Calculations on HfS$_{2}$ (Pnma) with HSE06 yield a theoretical band gap of 1.30 eV. In the lab, HfS2 (phase not stated) shows a band gap of 1.96 eV (single crystal, 298 K, indirect, E perpendicular to c, optical transmission).
With HSE06, we obtain for LuTiAl$_{6}$ (P$\bar{6}$m2) a density of states within about 0.2 eV of the Fermi level of 0.325 states/eV per atom.
With sX-LDA, we obtain for CdI2-type HfSe$_{2}$ (+1% uniaxial strain along [0001]) a theoretical band gap of 0.75 eV. Experimentally, unstrained HfSe2 (P-3m1) has a band gap of 1.1 eV.
With PBEsol, we obtain for NaZnSeH (R-3m) a mean electron mass of 0.18 electron masses.
Calculations on SrGeF (R-3m) with PBEsol yield a theoretical band gap of 0.55 eV.
With LDA, we obtain for LaAlPb (I4$_{1}$md) (remark: without LO-TO splitting) a top optical phonon of 321 cm⁻¹.
With r2SCAN, we obtain for RbLiCdO$_{2}$ (P3m1) a volume of 15.6 Å³ per atom.
Calculations on Be$_{3}$HgTe$_{4}$ (P$\bar{4}$3m) (+3% biaxial strain in the (110) plane) with HSE06 yield a theoretical smallest direct gap of 1.589 eV.
With PBEsol0, we obtain for Cu$_{2}$ZnCl$_{4}$ (P$\bar{4}$2m) a theoretical band gap of 3.76 eV.
With HSE06+BSE, we obtain for CsKLa2O4 (P-6m2) a refractive index at 589 nm with excitons of 2.059.
Calculations on Au$_{10}$CoNi (I4/mmm) with PET-OMat-S (machine-learned potential) (remark: not the ground state) yield an elastic constant C44 of 21.48 GPa, a Poisson's ratio (Hill average) of 0.449, a longitudinal speed of sound in a polycrystal of 3.008 km/s, a transverse speed of sound in a polycrystal of 0.915 km/s and an elastic Debye temperature of 121.2 K.
With PBEsol, we obtain for CsIrSe2 (R-3m) (remark: doubtful) a mean electronic relative permittivity of 11.28 and a long-wavelength refractive index (mean over directions) of 3.359.
Calculations on AgLi$_{2}$LaP$_{2}$ (P$\bar{3}$m1) (+1.5% uniaxial strain along [0001]) with evGW0@r²SCAN yield a theoretical smallest direct gap of 0.695 eV.
With PET-OMAD-S (machine-learned potential), we obtain for TaNb$_{2}$Al (P4/mmm) a bulk modulus of 149 GPa.
With r2SCAN, we obtain for Al2GaInN4 (P-42m) a lowest optical phonon at the zone centre (negative if imaginary) of 153.6 cm⁻¹, a mean lattice thermal conductivity at 300 K of 91.81 W/(m K), a lattice thermal conductivity across the c axis at 300 K of 99.69 W/(m K), a lattice thermal conductivity along the c axis at 300 K of 76.03 W/(m K) and a mean lattice thermal conductivity at 300 K with a single isotope of each element of 93.68 W/(m K).
With AM05, we obtain for LiRhGa2 (Fm-3m) a density of states within about 0.2 eV of the Fermi level of 0.368 states/eV per atom and a mean Fermi velocity of 8.446 10⁵ m/s.
With MACE-MPA-0 (machine-learned potential), we obtain for NiAuAgIn$_{2}$ (P3m1) a shear modulus (Hill average) of 20.34 GPa, a Young's modulus (Hill average) of 56.03 GPa, an elastic constant C11 of 105.1 GPa, an elastic constant C12 of 71.95 GPa, an elastic constant C13 of 49.30 GPa and an elastic constant C33 of 132.9 GPa.
With LDA, we obtain for Bi3AsTe6 (R3m) an energy of formation of -0.14 eV per atom.
With HSE06, we obtain for BaSrO$_{2}$ (Pmma) a theoretical band gap of 3.87 eV.
Calculations on Hf$_{3}$Si$_{2}$ (P4/mbm) (+0.5% biaxial strain in the (001) plane) with WC yield a density of states within about 0.2 eV of the Fermi level of 0.728 states/eV per atom.
Calculations on MgPd$_{2}$Sn (Fm$\bar{3}$m) with r2SCAN yield a lowest optical phonon at the zone centre (negative if imaginary) of 96.40 cm⁻¹.
Calculations on InGaZnO4 (R3m) (-2% uniaxial strain along [0001]) with PBEsol yield a lowest optical phonon at the zone centre (negative if imaginary) of 87.43 cm⁻¹, a mean lattice thermal conductivity at 300 K of 19.61 W/(m K), a lattice thermal conductivity across the c axis at 300 K of 21.34 W/(m K) and a mean lattice thermal conductivity at 300 K with a single isotope of each element of 19.97 W/(m K).
With HSE06, we obtain for ScRh$_{2}$PtB (P4/mmm) a density of states within about 0.2 eV of the Fermi level of 0.033 states/eV per atom, a shear modulus (Hill average) of 97.00 GPa, a Young's modulus (Hill average) of 253.4 GPa, an elastic constant C11 of 379.1 GPa, an elastic constant C12 of 140.0 GPa and an elastic constant C13 of 123.3 GPa.
With HSE06+BSE, we obtain for Ca$_{3}$MgO$_{4}$ (Cmmm) (-1.6% uniaxial strain along [001]) a refractive index at 589 nm with excitons of 2.012.